Computed values

- tetragonal KLaTiO<sub>4</sub> (P4/nmm, No. 129): DFT-PBEsol volume 14.0 Å³/atom [expt.: volume 14.20 Å³/atom (298 K, diffraction)]
- K4MnZn3F12 (R-3m): PBE+U volume 15.4 Å³/atom
- monoclinic Mg<sub>2</sub>SnGeN<sub>4</sub> (Pc, No. 7), -2% uniaxial strain along [001]: DFT-PBEsol volume 12.7 Å³/atom
- tetragonal MgGeSi<sub>2</sub>N<sub>4</sub> (I-4, No. 82): PET-MAD-S 1.6 (machine-learned potential) volume 11.2 Å³/atom
- tetragonal Cd<sub>2</sub>SO (P4/mmm, No. 123): PET-OMat-S (machine-learned potential) volume 17.4 Å³/atom
- monoclinic Fe<sub>2</sub>CoNi (P2/m, No. 10), -1% uniaxial strain along [010]: DFT-PBEsol volume 10.9 Å³/atom
- hexagonal ZrRu<sub>2</sub> (P6<sub>3</sub>/mmc, No. 194): DFT-PBEsol volume 16.0 Å³/atom [expt.: volume 16.23 Å³/atom (diffraction)]
- hexagonal WSeTe (P6<sub>3</sub>mc, No. 186): MACE-MPA-0+D3(BJ) (machine-learned potential) volume 22.4 Å³/atom
- orthorhombic Co<sub>3</sub>NiB<sub>2</sub> (Fmm2, No. 42), -0.75% uniaxial strain along [010]: DFT-PBE volume 8.7 Å³/atom
- orthorhombic CdHgSSe (Pmm2, No. 25): DFT-r2SCAN volume 27.5 Å³/atom
- tetragonal MgMnGe (P4/nmm, No. 129), -1.5% uniaxial strain along [001]: PET-OMat-S (machine-learned potential) volume 16.1 Å³/atom [expt.: unstrained MgMnGe (P4/nmm): volume 17.14 Å³/atom (diffraction)]
- tetragonal RuCo<sub>2</sub> (I4/mcm, No. 140): DFT-PBEsol volume 12.5 Å³/atom
- cubic indium(III) nitride, -3% biaxial strain in the (001) plane: DFT-r2SCAN volume 15.3 Å³/atom [expt.: unstrained InN (P63mc): volume 15.39 Å³/atom (diffraction)]
- Mo<sub>6</sub>SnS<sub>8</sub> Chevrel phase, -1.6% uniaxial strain along [0001]: PET-MAD-S 1.6 (machine-learned potential) volume 18.9 Å³/atom [expt.: unstrained Mo6SnS8 (R-3): volume 18.39 Å³/atom (diffraction)]
- rhombohedral Fe<sub>4</sub>Ni (R-3m, No. 166), at 6 GPa: DFT-r2SCAN (remark: doubtful) volume 11.4 Å³/atom
- SiO2 (C2): DFT-PBE volume 17.5 Å³/atom [expt.: SiO2 (P3121): volume 12.62 Å³/atom (diffraction)]
- WMo3 (P2/m), -1.2% uniaxial strain along [001]: EAM (force field) volume 15.7 Å³/atom
- rhombohedral IrNi<sub>3</sub> (R-3m, No. 166): DFT-PBE volume 12.2 Å³/atom
- HfMoCo2Si2 (Pmn21): r²SCAN+rVV10 volume 13.1 Å³/atom
- fluorite-type cobalt disilicide, +0.5% uniaxial strain along [111]: PET-OMAD-S (machine-learned potential) volume 12.5 Å³/atom [expt.: unstrained CoSi2 (Fm-3m): volume 12.87 Å³/atom (diffraction)]
- trigonal Ge<sub>2</sub>SiC (P3m1, No. 156): GFN1-xTB (tight binding) volume 18.8 Å³/atom
- ZrSi4GeN8 (I-4), +1.6% biaxial strain in the (001) plane: DFT-PBE volume 11.0 Å³/atom
- orthorhombic Hf<sub>2</sub>TiCN<sub>2</sub> (Imm2, No. 44), +1.5% biaxial strain in the (001) plane: SevenNet-0 (machine-learned potential) volume 11.5 Å³/atom
- orthorhombic Ca<sub>2</sub>In<sub>2</sub>O<sub>5</sub> (Ima2, No. 46), +0.5% biaxial strain in the (001) plane: MACE-MPA-0 (machine-learned potential) volume 14.8 Å³/atom